First-principles data

compound & symmetry & case & measured & functional & remark & ω$_{max}$(Γ) [1/cm] \\
\hline
Au$_{3}$CsS$_{2}$ & P$\bar{3}$m1, No. 164 & - & - & PBEsol & without LO-TO splitting & 341 \\
BAl$_{2}$P$_{2}$As & I$\bar{4}$m2, No. 119 & - & - & PBEsol & without LO-TO splitting & 629 \\
cubic BAs & - & +3.6% uniaxial strain along [111] & unstrained BAs (zinc blende, F-43m): highest zone-centre phonon = 697.7 cm⁻¹ (single crystal, Raman spectroscopy) & PBE+D3 & without LO-TO splitting & 686 \\
GaYN$_{2}$ & P$\bar{4}$m2, No. 115 & - & - & LDA & without LO-TO splitting & 622 \\
chalcopyrite AgAlSe2 & I-42d & - & - & PET-OMAD-S (machine-learned potential) & without LO-TO splitting & 349 \\
B4 MgSe & - & - & - & PBEsol & without LO-TO splitting & 288 \\
Cu$_{2}$AgNi & P4/mmm, No. 123 & - & - & LDA & without LO-TO splitting & 257 \\
TiCrC2 & R-3m & - & - & PBEsol & without LO-TO splitting & 732 \\
InPtLi$_{2}$ & F$\bar{4}$3m, No. 216 & - & - & PET-OMAD-S (machine-learned potential) & without LO-TO splitting & 379 \\
rutile ZnF$_{2}$ & P4$_{2}$/mnm, No. 136 & +3% biaxial strain in the (001) plane & unstrained ZnF2 (P42/mnm): highest zone-centre phonon = 522 cm⁻¹ (polarized Raman scattering at room temperature) & PBEsol & without LO-TO splitting & 476 \\
Ti2MoAl5 & P4/mmm & - & - & PBEsol & without LO-TO splitting & 350 \\
alpha-Ti & P63/mmc & +1.6% biaxial strain in the (0001) plane & - & PET-MAD-S 1.6 (machine-learned potential) & without LO-TO splitting & 196 \\
ZnNaAs & P4/nmm, No. 129 & - & - & PBEsol & without LO-TO splitting & 226 \\
Ca2As & I4/mmm & - & - & PET-OMAD-S (machine-learned potential) & without LO-TO splitting & 239 \\
ilmenite-type SnMgO$_{3}$ & R$\bar{3}$, No. 148 & - & - & PET-OMAD-S (machine-learned potential) & without LO-TO splitting & 610 \\
VTaN$_{2}$ & P$\bar{6}$m2, No. 187 & - & - & r2SCAN & without LO-TO splitting & 654 \\